Computed values

crystal & symmetry & functional & result & measured \\
\hline
fluorite-type strontium chloride & - & r²SCAN+rVV10 & volume 28.0 Å³/atom & volume = 28.23 Å³/atom (diffraction) \\
Li2CuW2O8 & P-1 & r²SCAN & cohesive energy with spin-orbit coupling 5.59 eV/atom & - \\